We ran PBE+D3(BJ) on SnZnO₂ in P4/nmm (4 + 4 superlattice) and found that its formation energy from the elements is -1.20 eV per atom.
We ran PET-OMAD-S (machine-learned potential) on BiBa₂ in I4/mmm and found that its formation energy from the elements is -0.79 eV per atom.
We ran DFT (PBEsol) on AlMgAg₄Sc₂ in P4/nmm (2 + 2 superlattice) and found that its formation energy from the elements is -0.34 eV per atom.
We ran DFT (PBE) on ordered Cd₀.₅Mg₀.₅Se₀.₂₅Te₀.₇₅ in Pmm2 and found that its formation energy from the elements is -0.72 eV per atom.
We ran DFT-LDA on ordered ZnTe₀.₂₅S₀.₂₅Se₀.₅ in P3m1 (3 + 3 superlattice) and found that its formation energy from the elements is -0.62 eV per atom.
We ran MACE-MPA-0 (machine-learned potential) on Fe₂Al in Fd3̄m and found that its formation energy from the elements is -0.11 eV per atom.
We ran PBE+D3 on ordered Ba₀.₅Sr₀.₅O₂ in Pmmn (2 + 2 superlattice) and found that its formation energy from the elements is -2.06 eV per atom.
When PdNiPt₂Ge₂Si₂ in Pm (2 + 2 superlattice) is calculated with MACE-MPA-0 (machine-learned potential), the formation energy from the elements is -0.51 eV per atom.
When a sheet of GeBiSbS4 is calculated with rSCAN (remark: doubtful: it includes the strain energy of another functional's geometry), the formation energy from the elements is -0.25 eV per atom.
We ran DFT-LDA on LaSrGe₄ in P6/mmm (1 + 1 superlattice) and found that its formation energy from the elements is -0.59 eV per atom.
We ran DFT (PBE) on MoWSi4 in Pmmn (2 + 2 superlattice) and found that its formation energy from the elements is -0.42 eV per atom.
We ran PET-MAD-S 1.6 (machine-learned potential) on Th2N2BrCl in P21/m (2 + 2 superlattice) and found that its formation energy from the elements is -2.39 eV per atom.
When ordered ZrSSe₀.₅Te₀.₅ in Cm is calculated with r²SCAN+D3(BJ), the formation energy from the elements is -1.57 eV per atom.
When Heusler InMnNi₂ is calculated with DFT-LDA (remark: doubtful: it includes the strain energy of another functional's geometry), the formation energy from the elements is 0.00 eV per atom. Experimentally, it has a formation enthalpy of -97.99 kJ/mol (298 K, direct reaction calorimetry).
We ran DFT (PBEsol) on ordered Ta₀.₅Nb₀.₅As₀.₅P₀.₅ in Imm2 (1 + 1 superlattice) and found that its formation energy from the elements is -0.87 eV per atom.
When a sheet of NbS2 is calculated with MACE-MPA-0 (machine-learned potential) (remark: doubtful: it includes the strain energy of another functional's geometry), the formation energy from the elements is -0.98 eV per atom.